r²SCAN run on cubic Li2Pd3B (P4332) finished: formation energy = -0.45 eV per atom
r²SCAN run on hexagonal chromium monoarsenide (P63/mmc) finished: density = 6.31 g/cm³, energy above competing phases = -106 meV/atom, cohesive energy = 3.58 eV/atom, states at Fermi level = 0.32 per eV per atom [measured: CrAs (B31 (MnP type), Pnma): density = 6.81 g/cm³]
r²SCAN run on trigonal Li5W7Si4N18 (P3m1), (0001) slab finished: surface energy = 0.04 J/m²
r²SCAN run on monoclinic Ni2AlGe (P21), C in an interstitial position finished: binding energy of one added C atom = -3.35 eV, volume that one added C atom takes up = 10.8 Å³, change of the cell's net moment with one C atom added = 0.00 μB
r²SCAN run on cubic Ti2FeCo3Si2 (Pn-3m) finished: density = 6.91 g/cm³, energy above competing phases = 25 meV/atom, cohesive energy = 5.31 eV/atom, states at Fermi level = 0.30 per eV per atom
HSE run on cubic Li6O2Te (Fm-3m) finished: theoretical least direct gap = 2.51 eV, theoretical band gap with spin-orbit coupling = 2.36 eV, density = 2.65 g/cm³, energy above competing phases = 177 meV/atom
r²SCAN run on alpha-tristrontium phosphate (R-3m) finished: bulk modulus = 96 GPa [measured: bulk modulus = 89.5 GPa (powder, room-temperature synchrotron XRD in multianvil press to 20 GPa)]
r²SCAN+U run on monoclinic LiCuO2 (C2/m) finished: formation energy = -1.24 eV per atom
r²SCAN+rVV10 run on BaSrZnTeO6 (P4/nmm) finished: volume = 12.9 Å³ per atom
r²SCAN run on triclinic SrMg5Sn3N8 (P1), He in an interstitial position (remark: in a cell of 17 atoms) finished: binding energy of one added He atom = -0.06 eV, volume that one added He atom takes up = 1.7 Å³
r²SCAN+rVV10 run on orthorhombic Mg3Se2S (Cmc21), (100) slab finished: surface energy = 0.62 J/m²
rev-vdW-DF2 run on ZrTaS4 (P2/m) finished: density = 5.38 g/cm³, energy above competing phases = 34 meV/atom, states at Fermi level = 0.36 per eV per atom
r²SCAN run on monoclinic Rb4NaTiWO3F9 (Pm) finished: hole self-trapping energy = 1.63 eV, depth of the self-trapped hole's level = 3.49 eV
r²SCAN run on orthorhombic LaPbGe (Cmcm), (131) slab finished: surface energy = 0.65 J/m²
HSE run on β-bismuth tetratitanate finished: theoretical least direct gap = 3.99 eV, theoretical band gap with spin-orbit coupling = 3.37 eV [measured: Bi2Ti4O11 (monoclinic, C2/c): optical gap = 3.24 eV (powder, UV-Vis diffuse reflectance)]
r²SCAN run on Bi2Mo3O12 (Pba2) finished: net magnetic moment = 0.00 μB per atom
r²SCAN+rVV10 run on tetragonal Ti3Cu2CdGa6 (P4/mmm) finished: bulk modulus = 125 GPa
r²SCAN run on monoclinic Ni2Cu49Ge6 (Cm) finished: theoretical band gap = 0.00 eV
r²SCAN run on orthorhombic ThTeSe (Pnma) finished: density = 8.55 g/cm³, energy above competing phases = -77 meV/atom, cohesive energy = 5.38 eV/atom
r²SCAN+rVV10 run on tetragonal HfIn2SiTe (P4/nmm) finished: mean surface energy of the equilibrium shape = 0.67 J/m², share of the equilibrium shape on its main form of face = 50 %, flatness of the equilibrium shape = 2.55, elongation of the equilibrium shape = 1, sphericity of the equilibrium shape = 0.81, formation energy of a 5 nm particle = -0.311 eV per atom
r²SCAN run on orthorhombic strontium thioaluminate (Cccm) finished: formation energy = -1.70 eV per atom
HSE run on rhombohedral Ba4IrO6 (R-3c) finished: theoretical least direct gap = 1.56 eV
r²SCAN run on orthorhombic ordered Mg0.5Zn0.5O (Pna21), (010) slab finished: surface energy = 1.35 J/m²
r²SCAN run on orthorhombic Nd7Ni6In2Sn (Amm2) (remark: 4f moments left out; the magnetic order is undecided) finished: net magnetic moment = 0.07 μB per atom